Simulation summary

PET-OMat-S (machine-learned potential) run on Hf3Ta2Ga3 (space group P63/mcm) finished: volume = 19 Å³/atom
PET-MAD-S 1.6 (machine-learned potential) run on Ga4As3P (space group Cm), -3% biaxial strain in the (001) plane finished: volume = 21 Å³/atom
DFT (PBE) run on wurtzite ZnS (space group P6_3mc), starting from the wurtzite structure (remark: without LO-TO splitting) finished: highest zone-center phonon = 322 cm-1 [experimental value: ZnS (F-43m): highest zone-centre phonon 277 cm⁻¹ (Raman scattering at room temperature)]
DFT (LDA) run on CuAl3 (space group P4/mmm) finished: volume = 14 Å³/atom
DFT (LDA) run on CsCl-type CaTl (space group Pm-3m), strained +2.25% in shear between [001] and [110] (remark: without LO-TO splitting) finished: highest zone-center phonon = 147 cm-1
hybrid DFT (HSE06) run on AsGa2AlSb4 (space group P-4m2) finished: calculated band gap = 0.0 eV
PBE+D3(BJ) run on GaAlO3 (space group Cm), ε_biax = +2% in the (001) plane finished: electron effective mass = 0.31 m_e
DFT (PBE) run on spinel CdIn2O4 (space group Fd-3m) (remark: doubtful) finished: hole mass (harmonic mean over directions) = 1.722 m_e
DFT (LDA) run on MnNiGa2 (space group Fm-3m) (remark: doubtful) finished: density of states within about 0.2 eV of the Fermi level = 0.607 states/eV per atom
PW91 run on Na2FeO3 (space group Cmc2_1), biaxially strained by +1% in the (001) plane, cell otherwise fixed finished: hole mass (harmonic mean over directions) = 1.877 m_e, largest spin moment on one atom = 2.663 μB
DFT (PBEsol) run on B4N3Sb (space group Pmm2) finished: density = 5.105 g/cm³, mean distance to the nearest neighbour = 1.726 Å, lattice constant a = 2.659 Å, lattice constant b = 6.479 Å, lattice constant c = 3.909 Å, mean distance from the Sb site to its 4 nearest neighbours = 2.302 Å
DFT (r2SCAN) run on Sr2TiFeO6 (space group Fm-3m), +3% uniaxial strain along [110] (remark: doubtful) finished: magnetic moment = 0.4 μB/atom
PET-OMat-S (machine-learned potential) run on LaTaP2Cl2 (space group R-3m) finished: lowest optical phonon at the zone centre (negative if imaginary) = -131.1 cm⁻¹
SevenNet-0 (machine-learned potential) run on Pb2HgF6 (space group I4/mmm) finished: lowest optical phonon at the zone centre (negative if imaginary) = -100.9 cm⁻¹
DFT (r2SCAN) run on HfTiC2 (space group C2/m), ε_biax = +2.4% in the (100) plane finished: longest distance from C to its first shell of neighbours = 2.345 Å, strain normal to the (100) plane = -1.244 %
PET-OMat-S (machine-learned potential) run on Sr2ZrTiO6 (space group Pmm2) finished: volume = 14 Å³/atom
DFT (PBEsol) run on RuSi2 (space group Fm-3m) (remark: doubtful) finished: mean Fermi velocity = 5.618 10⁵ m/s
DFT (PBE) run on B2 NiGa (space group Pm-3m), -3% biaxial strain in the (110) plane, other dimensions held finished: density of states within about 0.2 eV of the Fermi level = 0.397 states/eV per atom, mean Fermi velocity = 7.631 10⁵ m/s
DFT (r2SCAN) run on 4H-SiC, initially P63mc, polymorph 1 (remark: doubtful: it includes the strain energy of another functional's geometry) finished: energy relative to the P3m1 structure = 0.05 meV/atom
DFT (PBEsol) run on InGaAsN (space group I2_12_12_1) finished: lattice constant a = 5.206 Å, lattice constant b = 5.410 Å, lattice constant c = 10.44 Å, density = 6.176 g/cm³, mean distance to the nearest neighbour = 2.160 Å
EAM (force field) run on TiW6 (space group Fmmm), biaxially strained by +2.4% in the (001) plane, cell otherwise fixed finished: energy relative to the unstrained cell = 33.77 meV/atom, mean in-plane stress, positive in tension = 13.14 GPa
DFT (r2SCAN) run on MnO (space group R-3m) finished: volume = 11 Å³/atom [experimental value: MnO (Fm-3m): volume 11.02 Å³/atom (diffraction)]
DFT (PBEsol) run on Nb3Se4, freestanding sheet, fixed Bi3Se4 cell finished: density of states within about 0.2 eV of the Fermi level = 0.916 states/eV per atom
DFT (LDA) run on PbHgSe2, freestanding sheet, +1.5% equibiaxial in-plane strain (remark: doubtful: the gap is so narrow that the bands may be inverted) finished: electron effective mass = 0.04 m_e
DFT (PBE) run on MnFe2Au (space group Pmm2) (remark: not the ground state) finished: density of states within about 0.2 eV of the Fermi level = 0.883 states/eV per atom, mean Fermi velocity = 2.807 10⁵ m/s, spin polarisation near the Fermi level = -46.65 %, largest spin moment on one atom = 3.440 μB
DFT (PBE) run on β-Ga2O3 (space group C2/m) (remark: doubtful: it includes the strain energy of another functional's geometry) finished: energy relative to the R-3c structure = -27.68 meV/atom
DFT (PBE) run on Mg4SSeTe2 (space group R3m) finished: calculated smallest direct gap = 1.555 eV
DFT (PBEsol) run on PtCu (space group P4/mmm), at 3 GPa finished: change in volume = -1.286 %
PBE+D3 run on hexagonal Lu2O3, biaxially strained by +1.5% in the (0001) plane, cell otherwise fixed finished: lowest optical phonon at the zone centre (negative if imaginary) = 94.80 cm⁻¹
DFT (r2SCAN) run on GeSiN2O (space group Cm) finished: lowest optical phonon at the zone centre (negative if imaginary) = 216.2 cm⁻¹
WC run on Tl3Mg (space group P6_3/mmc), +1.5% strain applied along the [11-20] axis (remark: doubtful) finished: density of states within about 0.2 eV of the Fermi level = 0.448 states/eV per atom
rSCAN run on In4AlP4As (space group Imm2) (remark: doubtful: it includes the strain energy of another functional's geometry) finished: formation energy = -0.4 eV/atom